| Crystal | Space group | Case | Theory | Remark | Result | measured |
|---|---|---|---|---|---|---|
| monoclinic Y₆ScGaN₈ | C2/m | - | SevenNet-l3i5 (machine-learned potential) | - | lowest zone-center optical phonon frequency (negative if imaginary) 24.53 cm⁻¹ | - |
| CdMn2O4 | I41/a | - | LDA | not the ground state | highest spin moment of any atom 3.876 μB | - |
| orthorhombic GeO | Cmc2₁ | at a pressure of 4 GPa | HSE06 | - | theoretical smallest direct gap 2.851 eV | - |
| monoclinic CoPdSi₂ | P2₁ | +2.4% axial strain along [100] at fixed cross-section | PBEsol | - | density of states N(E) averaged over approximately EF ± 0.2 eV 0.436 states/eV per atom; ΔE vs. the undeformed cell 5.547 meV per atom; σ (uniaxial, tension positive) 5.776 GPa | - |
| monoclinic Sc₂In₂AlN₅ | C2/m | +0.75% uniaxial strain parallel to [010] | PBE | doubtful | hole effective mass mh* harmonically averaged over directions 0.744 mₑ | - |
| tetragonal Ba₂MnHgS₄ | P4/mmm | AFM, alternating (110) planes | HSE03 | - | highest spin moment of any atom 4.164 μB | - |
| monoclinic CoPtNi₂Si₄ | Pm | biaxially strained by -2% in the (010) plane | PET-OMat-S (machine-learned potential) | - | cell volume per atom 12.8 Å³/atom | - |
| monoclinic HfCl₄ | P2/c | biaxially strained by -1.5% in the (001) plane | PET-OMat-S+D3(BJ) (machine-learned potential) | - | ΔE vs. the undeformed cell 0.756 meV per atom; average in-plane normal stress (+ tensile, − compressive) -0.316 GPa | - |
| trigonal Cd₂AsCl | P3m1 | - | SevenNet-0 (machine-learned potential) | - | lowest zone-center optical phonon frequency (negative if imaginary) 36.97 cm⁻¹ | - |
| TaNb3C4 | Imm2 | on the lattice of TaNb3N4 | r2SCAN | - | ⟨dNN⟩ 2.226 Å; C-site bond length averaged over the 6 nearest neighbours 2.230 Å | - |
| CuSe2O5 | C2/c | +0.75% biaxial strain in the (010) plane | rev-vdW-DF2 | not the ground state | cell volume per atom 13.9 Å³/atom | unstrained CuSe2O5 (C2/c): volume = 13.97 Å³/atom (292 K, diffraction) |
| 2H-SiC | - | initial structure: wurtzite | PBEsol | - | energy per atom referenced to the P3m1 structure -531.3 meV per atom | - |
| famatinite-type Cu₃AsSe₄ | - | at a pressure of 3 GPa | CHGNet 0.3.0 (machine-learned potential) | - | cell volume per atom 21.1 Å³/atom | - |
| orthorhombic CoPbH₃ | Cmcm | at a pressure of 1 GPa | rVV10 | - | density of states N(E) averaged over approximately EF ± 0.2 eV 0.447 states/eV per atom | - |
| SnGe9Si2 | P3m1 | - | GFN1-xTB (tight binding) | - | cell volume per atom 24.5 Å³/atom | - |
| RuW2NbO8 | Cmmm | - | LDA | doubtful | density of states N(E) averaged over approximately EF ± 0.4 eV 0.315 states/eV per atom | - |
| orthorhombic PtNiSi₂ | Pmc2₁ | biaxially strained by -0.8% in the (100) plane | PBE | - | length of lattice vector a 3.504 Å; length of lattice vector b 5.815 Å; lattice parameter c 5.366 Å; mass per unit volume 9.414 g/cm3; ⟨dNN⟩ 2.333 Å; shortest bond length from Pt to its first coordination sphere 2.393 Å | - |
| tetragonal Mn₆InGeC₂ | P4/mmm | - | PBE | - | cell volume per atom 11.5 Å³/atom | - |
| cubic CsSrBr₃ | Pm3̄m | lattice parameters set to CsCaBr₃ values | HSE06@PBE | - | theoretical smallest direct gap 5.857 eV | - |
| β-Sn₃N₄ | P6₃/m | +3% uniaxial strain parallel to [0001] | PET-MAD-S 1.6 (machine-learned potential) | - | cell volume per atom 17.0 Å³/atom | - |
| orthorhombic TiNiSi₄ | Amm2 | at a pressure of 8 GPa | MACE-MPA-0 (machine-learned potential) | - | cell volume per atom 12.3 Å³/atom | - |
| monoclinic Fe₅Ni | C2/m | - | PET-OMat-S (machine-learned potential) | - | cell volume per atom 11.6 Å³/atom | - |
| cubic SrZrO₃ | - | - | LDA | doubtful: it includes the strain energy of another functional's geometry | energy per atom referenced to the Pnma structure 69.12 meV per atom | - |
| tetragonal Sr₂RuNbO₆ | I4/m | biaxially strained by -3% in the (001) plane | optB88-vdW | - | density of states N(E) averaged over approximately EF ± 0.2 eV 0.335 states/eV per atom; DOS spin polarization near EF -77.10 %; highest spin moment of any atom 0.686 μB | - |